DFT results

NiAs-type NbS (space group P63/mmc), -1.5% uniaxial strain along [1-100] by PET-MAD-S 1.6 (machine-learned potential) => atomic volume 15.6 Å^3/atom [measured: unstrained NbS (P63/mmc): volume = 15.42 Å³/atom (diffraction)]
AgAlGeS4 (space group I-4), +2% strain along the [001] axis, no transverse cell relaxation by GGA-PBEsol => calculated electronic band gap 1.96 eV
ordered TaCoSi0.5Ge0.5 (space group Pm) by AM05 => DOS within ~0.2 eV of EF 0.728 states/eV per atom
TaSe2 (space group R-3m) by vdW-DF2 => DOS within ~0.2 eV of EF 0.731 states/eV per atom, average Fermi velocity 3.725 10⁵ m/s
GaB2Sb3 (space group Imm2) by GGA-PBEsol => heat of formation 0.30 eV/atom
Hf2TiSiC4 (space group P3m1), P3m1-type order, 20% pairs of dissimilar atoms by PET-OMat-S (machine-learned potential) => atomic volume 14.0 Å^3/atom
C14H16Cu2N8S4 (space group P-1), at 1.5 GPa by MN15 => largest local spin magnetic moment μ_spin 0.497 μ_B
Fe3CoPd4 (space group C2/m) by r²SCAN => magnetic moment 1.59 μ_B/atom
AgFe2SbTe4 (space group C2) by GGA-PBEsol => DOS within ~0.4 eV of EF 0.951 states/eV per atom, spin polarization near EF -46.92 %, largest local spin magnetic moment μ_spin 2.578 μ_B, relative energy vs. I-42m ordering -10.08 meV per atom
Na2AuCoO4 (space group Pm), at 8 GPa by DD-r²SCANH => magnetic moment 0.00 μ_B/atom
SrWNiAs2 (space group I-4m2) by HSE => calculated electronic band gap 0.00 eV
LuInO3 (space group Cmc21) by r²SCAN+D3(BJ) => conduction-band effective mass 0.32 mₑ
Tl2RhF6 (space group Fm-3m), -3% strain along the [110] axis, no transverse cell relaxation by r²SCAN => nearest-neighbor distance averaged over all atoms 2.138 Å, smallest first-neighbour distance of rhodium 1.904 Å, longest Rh bond length in the first coordination shell 1.951 Å
AgMnZnAsTe4 (space group I-4) by PET-OMat-S (machine-learned potential) => atomic volume 32.2 Å^3/atom
NbWCN (space group P3m1) by r²SCAN => a 3.056 Å, c-axis lattice parameter 10.70 Å, D_calc 11.62 g/cm³, nearest-neighbor distance averaged over all atoms 2.172 Å
Sc2IrNi2Pt (space group C2/m) by r²SCAN => a 8.799 Å, b lattice parameter 4.836 Å, c-axis lattice parameter 5.328 Å, D_calc 10.89 g/cm³, nearest-neighbor distance averaged over all atoms 2.601 Å
CSe2 (space group R-3c), at 1 GPa by PBEsol+D4 => atomic volume 23.5 Å^3/atom
TiIrCo4 (space group F-43m), +1.2% uniaxial strain along [001] by PBEsol+DMFT => maximum long-time d-shell magnetic moment in the paramagnetic phase 0.618 μ_B, largest instantaneous d-shell magnetic moment 1.605 μ_B, quasiparticle mass enhancement 1.821
In2ZrBr6 (space group R-3) by LAK (remark: doubtful: it includes the strain energy of another functional's geometry) => heat of formation -1.49 eV/atom
Zr2Pt2GaBi (space group I-42d), +1% equibiaxial strain in (110) by r²SCAN+D3(BJ)-ATM => conduction-band effective mass 0.83 mₑ
ordered FrZn0.5Cd0.5As (space group P-6m2), +1% equibiaxial strain in (0001) by SG4 => atomic volume 33.5 Å^3/atom
TiCo6Al6 (space group Immm), +2% equibiaxial strain in (001) by BEEF-vdW => DOS within ~0.4 eV of EF 1.013 states/eV per atom, spin polarization near EF -39.67 %, largest local spin magnetic moment μ_spin 0.911 μ_B
Pb6S2SeTe3 (space group C2/m) by LAK => heat of formation -0.59 eV/atom
C6Cl4O6Ru2 (space group C2/m), at 2 GPa by LDA => conduction-band effective mass 2.14 mₑ
Mn3WO6 (space group R-3), -1% strain applied along the [11-20] axis by LDA (remark: not the ground state) => calculated electronic band gap 0.21 eV
Mn3Al2B2 (space group Cmmm), spins alternating (001) planes by r²SCAN => DOS within ~0.4 eV of EF 0.373 states/eV per atom, largest local spin magnetic moment μ_spin 3.044 μ_B
NbCo2 (space group P63/mmc), -1% strain applied along the [0001] axis by HSE => calculated electronic band gap 0.00 eV [measured: unstrained NbCo2 (MgCu2 type, Fd-3m): band gap = 0 eV (a metal, no gap)]
CaAgZnSi2 (space group C2) by SevenNet-l3i5 (machine-learned potential) => isotropic aggregate VS 2.350 km/s, Debye temperature from elastic constants 295.8 K
BaPdO3 (space group P63/mmc) by HSE (remark: doubtful) => hole effective mass (harmonic mean over directions) 2.083 mₑ
MnHg3Se4 (space group P-43m), +1% equibiaxial strain in (111) by N12 => DOS within ~0.2 eV of EF 0.085 states/eV per atom, spin polarization near EF 58.12 %, largest local spin magnetic moment μ_spin 4.053 μ_B, MAE (positive for easy axis) 0.002 meV per atom, MAE per unit volume (positive for easy-axis anisotropy) 0.012 MJ/m³, μ_orb of the most magnetic element 0.019 μ_B
Ba2LaCr3O8 (space group P4/mmm) by PBE+U => magnetic moment 0.00 μ_B/atom
CoCu4Ti7 (space group Cmm2) by EAM (force field) => lowest optical-branch frequency at the BZ center (negative for an imaginary mode) -34.50 cm-1